Simulation summary

SiMoTa2O8 (space group P-4m2) | PET-OMat-S (machine-learned potential) (remark: without LO-TO splitting) | highest phonon wavenumber at q = 0 (without LO–TO splitting): 690 cm^-1
tetragonal BeSO4 (space group I-4, no. 82), at 8 GPa | DFT (PBE) (remark: without LO-TO splitting) | highest phonon wavenumber at q = 0 (without LO–TO splitting): 1089 cm^-1
cubic NiFe (space group Pm-3m, no. 221) | vdW-DF-cx (remark: without LO-TO splitting) | highest phonon wavenumber at q = 0 (without LO–TO splitting): 214 cm^-1
tetragonal ordered Cd0.25Hg0.25Zn0.5Te (space group I-4, no. 82) | Stillinger-Weber (force field) (remark: without LO-TO splitting) | highest phonon wavenumber at q = 0 (without LO–TO splitting): 264 cm^-1
trigonal ordered In0.5Ga0.5Sb (space group P3m1, no. 156) | DFT (PBEsol) (remark: without LO-TO splitting) | highest phonon wavenumber at q = 0 (without LO–TO splitting): 207 cm^-1
B2 PtAl | MACE-MPA-0 (machine-learned potential) (remark: without LO-TO splitting) | highest phonon wavenumber at q = 0 (without LO–TO splitting): 189 cm^-1
trigonal ordered Cs0.5K0.5I (space group P-3m1, no. 164) | MACE-MPA-0 (machine-learned potential) (remark: without LO-TO splitting) | highest phonon wavenumber at q = 0 (without LO–TO splitting): 111 cm^-1
orthorhombic ZrAlB4 (space group Pmmm, no. 47) | PET-OMat-S (machine-learned potential) (remark: without LO-TO splitting) | highest phonon wavenumber at q = 0 (without LO–TO splitting): 933 cm^-1
trigonal Ta2TiCo9 (space group P-3m1, no. 164) | SevenNet-l3i5 (machine-learned potential) (remark: without LO-TO splitting) | highest phonon wavenumber at q = 0 (without LO–TO splitting): 274 cm^-1
wurtzite AlAs (space group P63mc) | PBE+D3(BJ) (remark: without LO-TO splitting) | highest phonon wavenumber at q = 0 (without LO–TO splitting): 364 cm^-1 [experimental value: AlAs (zinc blende, F-43m): highest zone-centre phonon 363 cm⁻¹ (Raman)]
rhombohedral AlCo (space group R-3m, no. 166) | DFT (PBE) (remark: without LO-TO splitting) | highest phonon wavenumber at q = 0 (without LO–TO splitting): 362 cm^-1
CdO (space group Fm-3m) | DFT (PBEsol) (remark: without LO-TO splitting) | highest phonon wavenumber at q = 0 (without LO–TO splitting): 256 cm^-1 [experimental value: highest zone-centre phonon 262 cm⁻¹ (rocksalt, infrared measurements)]
orthorhombic ordered Si0.5Ge0.5 (space group Amm2, no. 38) | DFT (PBE) (remark: without LO-TO splitting) | highest phonon wavenumber at q = 0 (without LO–TO splitting): 458 cm^-1 [experimental value: Si0.5Ge0.5 (diamond-type random alloy, Fd-3m): highest zone-centre phonon 490 cm⁻¹ (film, 300 K, Raman scattering)]
In3GaAl2N6 (space group P3m1) | MACE-MPA-0+D3(BJ) (machine-learned potential) (remark: without LO-TO splitting) | highest phonon wavenumber at q = 0 (without LO–TO splitting): 768 cm^-1
rhombohedral SrFe2ZrO6 (space group R32, no. 155) | rigid-ion Morse (force field) (remark: without LO-TO splitting) | highest phonon wavenumber at q = 0 (without LO–TO splitting): 848 cm^-1
trigonal TiMoC (space group P3m1, no. 156) | SevenNet-l3i5 (machine-learned potential) (remark: without LO-TO splitting) | highest phonon wavenumber at q = 0 (without LO–TO splitting): 619 cm^-1
B27 TiSi, +3% uniaxial strain along [001], other dimensions held | DFT (PBE) (remark: without LO-TO splitting) | highest phonon wavenumber at q = 0 (without LO–TO splitting): 432 cm^-1
trigonal SnSSe (space group P-3m1, no. 164) | PBE+D3(BJ) (remark: without LO-TO splitting) | highest phonon wavenumber at q = 0 (without LO–TO splitting): 321 cm^-1
tetragonal MgTe3 (space group P-42_1m, no. 113), -3% biaxial strain in the (001) plane, other dimensions held | PET-MAD-S 1.6 (machine-learned potential) (remark: without LO-TO splitting) | highest phonon wavenumber at q = 0 (without LO–TO splitting): 277 cm^-1
rock-salt YAs (space group Fm-3m) | PET-MAD-S 1.6 (machine-learned potential) (remark: without LO-TO splitting) | highest phonon wavenumber at q = 0 (without LO–TO splitting): 180 cm^-1
cubic Ba2TiNbO6 (space group Fm-3m, no. 225) | DFT (PBE) (remark: without LO-TO splitting) | highest phonon wavenumber at q = 0 (without LO–TO splitting): 680 cm^-1
orthorhombic SiS2 (space group Ibam, no. 72), at 2 GPa | PBE+D3(BJ) (remark: without LO-TO splitting) | highest phonon wavenumber at q = 0 (without LO–TO splitting): 621 cm^-1 [experimental value: SiS2 (bulk chain structure of edge-sharing tetrahedra, Ibam) at ambient pressure: highest zone-centre phonon 630 cm⁻¹ (Raman)]
TiSiO4 (space group R-3m) | MACE-MPA-0 (machine-learned potential) (remark: without LO-TO splitting) | highest phonon wavenumber at q = 0 (without LO–TO splitting): 1094 cm^-1
trigonal ordered Cd0.5Zn0.5Te (space group P3m1, no. 156), -0.75% uniaxial strain along [11-20] | bond-order (force field) (remark: without LO-TO splitting) | highest phonon wavenumber at q = 0 (without LO–TO splitting): 226 cm^-1